crystal; space group; system; method; remark; result; experiment
AgNi4Sn; F-43m; -; HSE06 hybrid DFT; without LO-TO splitting; maximum zone-center phonon frequency (no LO-TO splitting) 347 1/cm; -
MgO2 (magnesium peroxide); Immm, no. 71; -; optB88-vdW; -; computed minimum direct band gap 2.642 eV; MgO2 (Pa-3): optical gap = 4.41 eV (nanostructure, UV-Vis absorption)
zinc-blende boron arsenide; -; -3% uniaxial strain along [001]; GFN1-xTB (tight binding); -; computed minimum direct band gap 3.140 eV; unstrained BAs (zinc blende, F-43m): smallest direct gap = 4.12 eV (300 K, spectroscopic ellipsometry)
Bi1 Li2 Sb1 Se4; P2/m, no. 10; -; r2SCAN meta-GGA; -; mean atomic volume 23.8 Å³/atom; -
Au1 Si1; Pnma, no. 62; -; HSE06 hybrid DFT; -; min. optical phonon freq. at Γ (imag. as negative) 39.48 1/cm; -
wurtzite BP; P63mc; +1% biaxial strain in the (10-10) plane; r2SCAN0; -; computed band-gap energy 2.50 eV; unstrained BP (phase not stated): band gap = 2.1 eV (approximate value)
TlSnCl3 (thallium tin trichloride); R-3, no. 148; -; DFT-LDA; -; "single-crystal elastic constant C11 27.18 GPa; single-crystal elastic constant C12 22.86 GPa; single-crystal elastic constant C13 10.88 GPa; single-crystal elastic constant C33 18.48 GPa; single-crystal elastic constant C44 2.07 GPa"; -
As2 La1 Zr1; R-3m, no. 166; -; rMS-RPBEl; -; "DOS within ~0.2 eV of EF 0.432 states/eV per atom; ⟨vF⟩ 5.657 10⁵ m/s"; -